| Compound | Space group | Case | lab value | Theory | Average volume per atom [Å³/atom] |
|---|---|---|---|---|---|
| W₂GeSi₃ | I4₁md | -1% uniaxial strain along [001] | - | r2SCAN | 13.7 |
| SnTiS₂Se₂ | P3m1 | - | - | rVV10 | 23.4 |
| CuAlTi₂O₆ | R3 | -2% uniaxial strain along [1-100] | - | MACE-MPA-0+D3(BJ) (machine-learned potential) | 9.8 |
| Ga₅InN₆ | P3m1 | - | - | PET-MAD-S 1.6 (machine-learned potential) | 12.0 |
| PbBiFeTiO6 | Imm2 | -1.5% biaxial strain in the (100) plane | - | MACE-MPA-0 (machine-learned potential) | 14.0 |
| HgTiPt₂ | Fm3̄m | - | - | r2SCAN | 16.6 |
| W₄Mo₃N₇ | P3m1 | - | - | r2SCAN | 10.2 |
| AuBiSe₂ | P3m1 | - | - | PBEsol | 28.7 |
| TaAg3 | Pm-3m | -3% uniaxial strain along [111] | - | AM05 | 16.9 |
| GeSi₄C₅ | P3m1 | +1% biaxial strain in the (0001) plane | - | PET-MAD-S 1.6+D3(BJ) (machine-learned potential) | 10.7 |
| GdRu₂Ge₂ | I4/mmm | - | - | PBEsol | 17.5 |
| MgSn₂ZnO₄ | P4mm | - | - | rev-vdW-DF2 | 17.6 |
| Ta₃Ir₂Co₆Al | Cm | at 6 GPa | - | PET-OMat-S (machine-learned potential) | 13.1 |
| HfSi₃O₈ | P2 | -0.75% biaxial strain in the (001) plane | - | PET-OMat-S (machine-learned potential) | 8.8 |
| Tb₄Fe₇Sn₆ | Im3̄m | - | - | PBE | 19.3 |
| TiTaGe2 | Pmm2 | - | - | PBE | 16.7 |
| ZrTiO₄ | Pnc2 | - | - | PBE+U+D3(BJ)-ATM | 11.5 |
| Ge₅SiN₈ | I4̄ | - | - | PET-MAD-S 1.6 (machine-learned potential) | 10.9 |
| In2TeS | Fmmm | +1% biaxial strain in the (001) plane | - | r2SCAN | 30.6 |
| PtGe | F4̄3m | - | PtGe (Pnma): volume 16.08 Å³/atom (diffraction) | PBE | 22.3 |
| AuAg | Pm3̄m | - | - | LDA | 16.5 |
| Ti₂CN | P3m1 | +2.4% uniaxial strain along [0001] | - | GFN1-xTB (tight binding) | 9.6 |
| In₂Al₂NAs₃ | Pm | +1.2% uniaxial strain along [100] | - | LDA | 20.7 |
| Ba₂AlTaSe₆ | P4/mmm | at 2 GPa | - | SevenNet-0 (machine-learned potential) | 26.4 |
| Cu2NiSn | Pm | -0.5% uniaxial strain along [100] | unstrained Cu2NiSn (Fm-3m): volume 13.26 Å³/atom (diffraction) | MACE-MPA-0 (machine-learned potential) | 13.8 |
| β-tridymite SiO₂ | P6₃/mmc | -3% uniaxial strain along [1-100] | unstrained SiO2 (P63/mmc): volume 15.23 Å³/atom (diffraction) | PBEsol | 16.9 |
| MgZnO₂ | P4̄m2 | +1.5% biaxial strain in the (001) plane | - | PBE | 12.3 |
| CaZr₄O₈ | R3̄m | - | - | SevenNet-0 (machine-learned potential) | 15.6 |
| alpha-Ta | - | - | volume 18.06 Å³/atom (diffraction) | r²SCAN+D3(BJ) | 17.8 |
| Ga₂InN₂As | P3m1 | at 6 GPa | - | SevenNet-l3i5 (machine-learned potential) | 14.7 |
| Sr₂HfTiO₆ | Pmm2 | - | - | PBEsol | 12.9 |
| Sc₃CoBC₃ | Cm | -1.5% uniaxial strain along [100] | - | PET-OMat-S (machine-learned potential) | 11.5 |